DFT results

Crystal, Symmetry, System, Theory, Remark, Volume per atom [Å³/atom], expt.
monoclinic HfO8Ti2V, "Pm, #6", under uniaxial strain of +2.4% in the [100] direction, DFT-PBEsol, -, 10.8, -
hexagonal ErLiTa, "P6_3/mmc, #194", -, DFT-r2SCAN, doubtful, 20.6, -
Li3TlTe3, Pm-3m, -, MACE-MPA-0 (machine-learned potential), -, 31.9, -
trigonal As2GaIn2N, "P3m1, #156", -, PET-OMAD-S (machine-learned potential), -, 22.3, -
CdZn5S3Se3, P3m1, -, Stillinger-Weber (force field), -, 22.2, -
MgAgAs-type LuNiSb, -, +2.4% isotropic strain within the (111) plane, DFT (LDA), -, 19.5, unstrained LuNiSb (F-43m): volume = 20.04 Å³/atom (diffraction)
monoclinic HfO8V3, "C2/m, #12", -, DFT-PBEsol, -, 10.3, -
hexagonal C8Rb, "P6/mmm, #191", -, DFT-PBE, -, 13.9, -
cubic AlLaO3, "Pm-3m, #221", -, PBEsol+D3, -, 10.7, volume = 11.08 Å³/atom (diffraction)
tetragonal CdMgO4Zn2, "P4mm, #99", -, DFT (LDA), -, 10.3, -
cubic InN, -, -, r2SCAN+D4, -, 15.5, InN (P63mc): volume = 15.39 Å³/atom (diffraction)
cubic NaPb3, "Pm-3m, #221", -, rSCAN, -, 29.4, volume = 29.13 Å³/atom (diffraction)
orthorhombic CO6Sn2, "C222, #21", -, r2SCAN+D3(BJ)-ATM, -, 16.3, -
monoclinic Mo4S3Se4Te, "Pm, #6", -, GFN1-xTB (tight binding), doubtful: it relaxed to a cell whose proportions differ from the given one's by over 8%, 19.1, -
SnPtS4, C2/m, -, PBE+D3(BJ), -, 20.4, -
monoclinic BiCu3InNi3, "Pm, #6", -, DFT (LDA), -, 13.4, -
bcc Mo, -, -, revTPSS, -, 15.5, volume = 15.59 Å³/atom (diffraction)
Zn4SiS6, Cc, -, DFT-PBEsol, -, 19.2, -
monoclinic Cd4SSeTe2, "Pm, #6", under 0.5 GPa pressure, PET-MAD-S 1.6 (machine-learned potential), -, 30.7, -
NbRh, Pmma, -, DFT-PBEsol, -, 15.4, volume = 15.25 Å³/atom (diffraction)
hexagonal In2SSe, "P-6m2, #187", under uniaxial strain of -0.5% in the [11-20] direction, PET-OMAD-S+D3(BJ) (machine-learned potential), -, 26.0, -
rhombohedral Fe2LaO6Sb, "R3, #146", -, DFT-PBEsol, -, 11.4, -
tetragonal GdHgInNa, "P4/nmm, #129", -, DFT-PBE, -, 26.1, -
trigonal O9Pb2SnTi3, "P-3m1, #164", -, DFT-PBEsol, -, 12.0, -
hexagonal Cu10ScSr, "P6/mmm, #191", -, SevenNet-0 (machine-learned potential), -, 15.0, -
NiAs-type CrSb, P63/mmc, +1.2% biaxial strain in the (10-10) plane, PET-OMat-S (machine-learned potential), -, 20.8, unstrained CrSb (P63/mmc): volume = 19.88 Å³/atom (diffraction)
monoclinic AlMo2W, "P2/m, #10", -, EAM (force field), -, 16.4, -
monoclinic HfO2, "C2/m, #12", +1.6% isotropic strain within the (100) plane, PET-OMAD-S (machine-learned potential), -, 14.5, unstrained HfO2 (P21/c): volume = 11.53 Å³/atom (diffraction)
monoclinic Ga4In2N3Sb3, "Cm, #8", -, DFT-PBEsol, -, 19.7, -
orthorhombic AsNbPTa, "Imm2, #44", under uniaxial strain of -3% in the [100] direction, PET-MAD-S 1.6 (machine-learned potential), -, 16.5, -
Nowotny–Juza LiNZn, -, -, DFT-PBE, -, 10.0, volume = 9.67 Å³/atom (diffraction)
tetragonal BMg6NZn2, "P4/mmm, #123", -, DFT-r2SCAN, -, 17.0, -